PBE gives a free-standing 2D crystal of chromium diselenide a calculated band-gap energy of 0.0 eV. PBE predicts that GaAl2N2As (P21) has a V/N of 14 A^3/atom. PET-OMAD-S (machine-learned potential) gives trigonal HfNbAlC (P-3m1) a lowest optical phonon frequency at Γ (imaginary shown as negative) of 65.19 cm-1. LDA predicts that tetragonal SrMgScCd (P4mm) has a formation enthalpy of -0.2 eV/atom. As measured, LiNbO3 (rhombohedral, R3c) has a formation enthalpy of -1342 kJ/mol (powder, 298 K, oxide melt solution calorimetry with thermochemical cycle). PBEsol predicts that monoclinic lithium niobate (C2/m) has a formation enthalpy of -2.6 eV/atom. r2SCAN predicts that a free-standing 2D crystal of monoclinic Sn2SSe3 (P21/m) (number of layers: 1) (remark: doubtful) has an ionization potential (IP) of 6.5 eV. PBEsol predicts that Sc2AlN3 (C2/m) has a calculated max. energy gap near EF of 0.334 eV and a calculated energy gap between occupied and unoccupied states of 0.334 eV. PBE+D3(BJ) gives a free-standing 2D crystal of rhombohedral PbTl2GeTe2 (R3m) (2 layers thick) a cleavage energy Ecl of 0.4 J/m2. PBEsol predicts that D019 Ti3Ga has a formation enthalpy of -0.4 eV/atom. MS2 gives N replacing C (site 2 of 3) in rhombohedral Ta3NbC3 (R3m) (substituted fraction x = 1/12) a DOS within ~0.4 eV of EF of 0.294 states/eV per atom. vdW-DF-cx predicts that triclinic Na10In2Se3S5 (P1) has a formation enthalpy of -1.2 eV/atom. Experiment gives MnTe (P63/mmc) a formation enthalpy of -108.7 kJ/mol (powder, 298 K, EMF with liquid electrolyte). LDA predicts that alpha-MnTe (P63/mmc) (remark: not the ground state; doubtful: it includes the strain energy of another functional's geometry) has a formation enthalpy of 0.3 eV/atom. PET-OMat-S (machine-learned potential) gives tetragonal AlInN2 (P-4m2) a V/N of 13 A^3/atom. In the lab, SiO2 (quartz, P3121) shows a mean surface energy of 0.78 J/m² (powder). optB88-vdW predicts that a (0001) slab of quartz (silica) (P3121) (12.9 Å slab) (remark: doubtful: it includes the strain energy of another functional's geometry) has a surface energy per unit area of 2.4 J/m2. Measurements on WSSe (P3m1) find an optical gap of 1.9 eV (film, 1 layer, 0 K, photoluminescence). r2SCAN gives a free-standing 2D crystal of trigonal WSSe (P3m1) (number of layers: 1) a calculated band-gap energy of 1.9 eV. PBEsol+D3(BJ) predicts that Al replacing Sn in monoclinic Mg2SnSiN4 (C2) (substituted fraction x = 1/4) has a net spin magnetic moment per cell of 1 μ_B and a largest on-site spin moment of 0.187 μ_B. r2SCAN predicts that a (10-10) slab of hexagonal KSnAs (P63mc) (10.7 Å slab) has a surface energy per unit area of 0.6 J/m2. PBEsol gives a neutral vacant Zn site (next to 1 S and 3 Se) in rhombohedral Zn2SSe (R3m) (28-atom supercell) a calculated max. energy gap near EF of 1.512 eV and a calculated energy gap between occupied and unoccupied states of 0.000 eV. PBE+D3(BJ) predicts that a sheet of Sb4Se3Te3 (Pm) (1 layer) has an average nearest-neighbor distance of 2.911 Å, a thickness t measured between outermost atomic centres of 7.303 Å, a unit-cell parameter a of 4.119 Å and a b lattice parameter of 7.125 Å. revPBE+D3(BJ) predicts that a (1 0 0) slab of tetragonal SrAu2As2 (P4/nmm) (4.5 Å slab) has an electron work function of 3.7 eV. In the lab, bulk PdSeS (alloy, Pbca) shows a band gap of 0.65 eV. r2SCAN gives a (1 0 0) slab of orthorhombic PdSeS (Pca21) (5.8 Å slab) a calculated lowest direct bandgap of 1.000 eV. PBE gives monoclinic TaSi3C2Ge2 (Pm) a unit-cell parameter a of 5.128 Å, a b lattice parameter of 2.994 Å, a c-axis lattice parameter of 7.624 Å and an angle β between the conventional lattice vectors a and c of 90.52 deg. r2SCAN predicts that monoclinic AlIn2Ga3As6 (Cm) has an alloy formation enthalpy from the Cm parent compounds InGaAs2 and AlGaAs2 of 9.079 meV/atom. LAK gives a neutral vacant N site in rhombohedral ZrTiN2 (R-3m) (relative to the pure elements, supercell of 28 atoms) (remark: doubtful: it includes the strain energy of another functional's geometry) a defect formation enthalpy ΔHf of 3.1 eV.